Computed values

When orthorhombic NbRuO4 (space group Cmmm) is calculated with LDA, the net moment is 0.1 μB per atom.
When γ′-Fe4C (FM state) is calculated with PBE, the lattice constant a is 3.781 Å, the density is 7.232 g/cm³ and the mean distance to the nearest neighbour is 2.047 Å.
When trigonal SnWSe4 (space group P3m1) is calculated with rSCAN, the density of states within about 0.2 eV of the Fermi level is 0.257 states/eV per atom.
We ran rev-vdW-DF2 on rhombohedral GeBiSbS4 (space group R3m) (biaxial ε∥ = -1%, (0001) plane) and found that its computed band gap is 0.2 eV.
When orthorhombic W3NbSe8 (space group Imm2) (+3% [001]/[010] shear strain) is calculated with PBE+D3(BJ), the mean distance to the nearest neighbour is 2.541 Å, the shortest distance from Se to its first shell of neighbours is 2.530 Å and the longest distance from Se to its first shell of neighbours is 2.586 Å.
When tetragonal Cu3YBa2O8 (space group P4/mmm) (biaxial ε∥ = -3%, (001) plane) is calculated with WC (remark: doubtful), the density of states within about 0.4 eV of the Fermi level is 0.478 states/eV per atom.
When rhombohedral TaC (space group R-3m) is calculated with LDA, the density is 12.20 g/cm³, the mean distance to the nearest neighbour is 1.776 Å, the lattice constant a is 3.111 Å, the lattice constant c is 18.80 Å and the mean distance from the Ta site to its 3 nearest neighbours is 2.121 Å. In the lab, TaC (NaCl type, Fm-3m) shows a density of 14.65 g/cm³ (X-ray).
When orthorhombic WLa2O6 (space group P212121) is calculated with r2SCAN, the computed smallest direct gap is 3.743 eV.
We ran rSCAN on rhombohedral AlIn5N6 (space group R3) and found that its hole mass (harmonic mean over directions) is 0.267 m_e.
We ran LDA on orthorhombic Mo2WNbS8 (space group Pmm2) (under 3 GPa pressure) (remark: doubtful) and found that its density of states within about 0.4 eV of the Fermi level is 0.238 states/eV per atom.
We ran PBEsol on CaTiO3 (space group P4mm) and found that its volume is 12 Å³ per atom. Measurements on CaTiO3 (Pnma) find a volume of 11.18 Å³/atom (diffraction).
We ran PBEsol on simple cubic Sb and found that its density is 7.032 g/cm³, its mean distance to the nearest neighbour is 3.064 Å, its lattice constant a is 3.064 Å and its mean distance from the Sb site to its 6 nearest neighbours is 3.064 Å. Measurements on it find a = 3.16 Å (diffraction). Measurements on Sb (R-3m) find a density of 6.691 g/cm³ (at STP).
When trigonal PtSiCSn (space group P3m1) is calculated with PBE, the density is 8.805 g/cm³, the mean distance to the nearest neighbour is 2.157 Å, the lattice constant a is 3.315 Å, the lattice constant c is 14.03 Å and the mean distance from the Pt site to its first shell of neighbours is 2.346 Å.
We ran PBE on monoclinic Sn2Hf2S7Se (space group Cm) (under uniaxial strain of +3% in the [001] direction, other dimensions fixed) (remark: doubtful: the gap is so narrow that the bands may be crossed or inverted) and found that its computed band gap is 0.1 eV.
When orthorhombic NbLaO4 (space group Pmc21) is calculated with PBE, the density is 5.960 g/cm³, the mean distance to the nearest neighbour is 2.068 Å, the lattice constant a is 3.517 Å, the lattice constant b is 6.095 Å, the lattice constant c is 7.691 Å and the mean distance from the La site to its 7 nearest neighbours is 2.423 Å. Experiment gives NbLaO4 (monoclinic, C2/c) a density of 5.906 g/cm³ (powder, X-ray density, XRD unit cell).
We ran mBJ on orthorhombic ordered Sn0.75Ge0.25Se (space group Imma) and found that its hole mass (harmonic mean over directions) is 0.163 m_e.
We ran TASK on orthorhombic Hf2CaSrO6 (space group Imm2) and found that its mean electron mass is 0.70 electron masses.
When Al3P2As (space group P3m1) is calculated with r2SCAN+D3(BJ)-ATM, the mean electron mass is 0.32 electron masses.
When orthorhombic TiPbO3 (space group Amm2) is calculated with PBE (remark: without LO-TO splitting), the top optical phonon is 593 cm⁻¹. As measured, TiPbO3 (tetragonal, P4mm) has a highest zone-centre phonon of 794 cm⁻¹ (single crystal, A1(LO3) mode, Raman).
We ran PBEsol on monoclinic VHfN2F2 (space group Pm) and found that its shortest distance from Hf to its first shell of neighbours is 2.011 Å and its longest distance from Hf to its first shell of neighbours is 2.235 Å.
We ran MACE-MPA-0 (machine-learned potential) on tetragonal RuZrSr2O6 (space group P4/mbm) and found that its volume is 13 Å³ per atom.
When cubic Ag2O (space group Pn-3m) is calculated with SevenNet-0 (machine-learned potential), the longitudinal speed of sound in a polycrystal is 3.054 km/s, the transverse speed of sound in a polycrystal is 0.734 km/s and the elastic Debye temperature is 93.75 K. When it is measured, the Debye temperature is 90 K.
We ran PBEsol on orthorhombic AuPd2 (space group Immm) (+4.5% [100]/[010] shear strain) and found that its mean distance to the nearest neighbour is 2.737 Å, its shortest distance from Au to its first shell of neighbours is 2.747 Å and its longest distance from Au to its first shell of neighbours is 2.836 Å.
When NaSr2SiI (space group P4mm) is calculated with PET-MAD-S 1.6 (machine-learned potential), the energy of formation is -0.7 eV per atom.
We ran r2SCAN on tetragonal SnCdSb2 (space group I-42d) (biaxial ε∥ = -0.75%, (001) plane) and found that its volume is 35 Å³ per atom.
We ran r2SCAN+rVV10 on MgSnS2 (space group P4/nmm) and found that its volume is 26 Å³ per atom.
When L11 CuNi (ε_[0001] = -1.5%, uniaxial) is calculated with PET-OMat-S (machine-learned potential), the energy relative to the unstrained cell is 2.261 meV/atom and the uniaxial stress, positive in tension is -4.364 GPa.
When orthorhombic InMo2Zr2Te8 (space group Imm2) is calculated with PBE, the computed band gap is 0.0 eV.
When AlTaS4 (space group Cmmm) is calculated with PBE, the energy of formation is -0.9 eV per atom.
We ran r2SCAN on trigonal W2Zr3HfN6 (space group P-3m1) (remark: doubtful: it includes the strain energy of another functional's geometry) and found that its energy of formation is -1.1 eV per atom.
We ran LAK on tetragonal NbScBa2O6 (space group P4/mmm) and found that its computed smallest direct gap is 1.176 eV.
We ran PBE on hexagonal Sc4GeAlC2 (space group P-6m2) and found that its volume is 17 Å³ per atom.